Formula & Space group & System & Theory & Remark & Result & experiment \\
\hline
tetragonal LaLuAl$_{2}$O$_{6}$ & No. 121 & - & DFT (PBE) & - & direction-averaged hole mass m$_{h}$ (harmonic mean) 1.043 m_0 & - \\
orthorhombic Cs$_{2}$SnBr$_{3}$I$_{3}$ & No. 42 & +1.5% [001]/[010] shear strain & DFT (PBEsol) & - & mean distance to the closest neighbouring atom 2.998 angstrom; distance from iodine to the closest atom in its first coordination shell 2.847 angstrom; maximum first-shell bond length around iodine 2.858 angstrom & - \\
NbRuB & P-62m & +1.5% uniaxial strain along [11-20] & PET-OMat-S (machine-learned potential) & - & volume per atom 12.5 Å^3/atom & - \\
orthorhombic ordered CdS$_{0.25}$Se$_{0.75}$ & No. 25 & - & DFT (r2SCAN) & doubtful: it includes the strain energy of another functional's geometry & formation enthalpy -0.54 eV atom⁻¹ & - \\
monoclinic Sc$_{2}$GaAl$_{3}$N$_{6}$ & No. 8 & - & DFT (PBEsol) & - & volume per atom 11.8 Å^3/atom & - \\
orthorhombic AuCdSn$_{8}$ & No. 21 & - & DFT (PBE) & doubtful & average DOS within approximately ±0.2 eV of the Fermi level 0.349 states/eV per atom & - \\
trigonal SnSi$_{5}$ & No. 156 & - & GFN1-xTB (tight binding) & without LO-TO splitting & ω$_{max}$(Γ) 467 cm-1 & - \\
AuC6 & P6/mmm & at 3 GPa & r2SCAN+SOC & - & average DOS within approximately ±0.2 eV of the Fermi level 0.174 states/eV per atom & - \\
BiSb3Se4Te2 & Pm & +0.8% biaxial strain in the (001) plane & PBE+D3(BJ) & - & volume per atom 28.6 Å^3/atom & - \\
monoclinic NbPtS$_{4}$ & No. 10 & - & PBE+D3(BJ) & - & average DOS within approximately ±0.2 eV of the Fermi level 0.613 states/eV per atom & - \\
monoclinic Cd$_{2}$Zn$_{2}$SSe$_{3}$ & No. 6 & - & SevenNet-l3i5 (machine-learned potential) & - & formation enthalpy -0.66 eV atom⁻¹ & - \\
trigonal ordered Sc$_{0.5}$In$_{0.5}$N & No. 156 & biaxial ε$_{∥}$ = -2%, (0001) plane & DFT (PBEsol) & - & static ε$_{r}$ 12.5 & - \\
C11b Cr$_{2}$Al & - & +1% [110] uniaxial strain & SCAN & - & average DOS within approximately ±0.2 eV of the Fermi level 0.770 states/eV per atom; Fermi-surface average of v$_{F}$ 3.045 10⁵ m/s & - \\
tetragonal Li$_{2}$PbSn & No. 123 & +1.5% [110] uniaxial strain & DFT (PBEsol) & doubtful: the k-mesh, or the interpolation on it, may be too coarse & average DOS within approximately ±0.2 eV of the Fermi level 0.397 states/eV per atom; Fermi-surface average of v$_{F}$ 9.987 10⁵ m/s & - \\
TiO & Pm-3m & - & DFT (PBEsol) & - & volume per atom 10.9 Å^3/atom & TiO (Fm-3m): volume = 9.11 Å³/atom (diffraction) \\
hexagonal InBNP & No. 187 & - & PBE+D3(BJ) & without LO-TO splitting & ω$_{max}$(Γ) 744 cm-1 & - \\
orthorhombic AgCuIn$_{2}$ & No. 25 & at a pressure of 4 GPa & DFT (r2SCAN) & - & maximum first-shell bond length around indium 3.234 angstrom; ΔV/V -5.440 % & - \\
rhombohedral CrFeRh$_{4}$Ge$_{2}$ & No. 166 & - & PW91 & - & calculated electronic band gap 0.00 eV & - \\
CdHg2Zn5Se8 & Pm & - & DFT-LDA & - & avg. NN distance at the Se site (4 neighbors) 2.498 angstrom & - \\
monoclinic Ga$_{5}$AlP$_{4}$As$_{2}$ & No. 8 & - & DFT (PBE) & doubtful: it includes the strain energy of another functional's geometry & formation enthalpy -0.43 eV atom⁻¹ & - \\
orthorhombic MgSiN2 & Pna21 & +2% uniaxial strain along [100], other dimensions held & DFT (PBEsol) & - & calculated lowest direct bandgap 4.218 eV & MgSiN2 (Pna21): smallest direct gap = 6.35 eV (film, optical transmittance) \\
hexagonal TiAl & No. 187 & - & WC & doubtful & magnetization M 0.00 μB per atom & - \\
orthorhombic ordered Nb$_{0.5}$Ta$_{0.5}$N & No. 25 & - & LAK & - & E$_{rel}$ (reference: P$\bar{6}$m2 ordering, 25% unlike pairs) -2.464 meV atom⁻¹ & - \\
trigonal CoZr$_{3}$Ni$_{2}$Si$_{3}$ & No. 156 & - & DFT (PBE) & - & crystallographic density D$_{x}$ 5.872 g/cc; mean distance to the closest neighbouring atom 2.476 angstrom; lattice parameter along the a axis 3.962 angstrom; lattice constant c 11.11 angstrom; avg. NN distance at the Zr site (7 neighbors) 2.703 angstrom & - \\
trigonal WPtSe$_{2}$Te$_{2}$ & No. 156 & - & DFT-LDA & - & calculated electronic band gap 0.00 eV & - \\
NaSnS2 & Imma & - & DFT (PBE) & doubtful: it includes the strain energy of another functional's geometry & formation enthalpy -0.69 eV atom⁻¹ & - \\
YCu2PS2 & I4/mmm & - & rSCAN & doubtful: it includes the strain energy of another functional's geometry & formation enthalpy -0.66 eV atom⁻¹ & - \\
cubic MnPdNiGe & No. 216 & - & DFT (PBE) & - & volume per atom 13.8 Å^3/atom & - \\
orthorhombic In$_{2}$SiO$_{5}$ & No. 62 & - & SevenNet-0 (machine-learned potential) & without LO-TO splitting & ω$_{max}$(Γ) 1034 cm-1 & - \\
Be3Ga & P-6m2 & - & DFT (PBEsol) & - & formation enthalpy 0.34 eV atom⁻¹ & - \\
BaMg2P2 & P-3m1 & +0.75% biaxial strain in the (0001) plane & DFT (PBEsol) & - & static ε$_{r}$ 16.0 & - \\
rhombohedral MgSnN$_{2}$ & No. 160 & - & DFT (PBEsol) & - & G$_{Hill}$ 55.53 GPa; Hill Young's modulus E$_{H}$ 144.7 GPa; elastic stiffness coefficient c$_{11}$ 228.2 GPa; elastic stiffness coefficient c$_{12}$ 86.70 GPa; elastic stiffness coefficient c$_{13}$ 60.29 GPa; elastic stiffness coefficient c$_{33}$ 230.7 GPa & - \\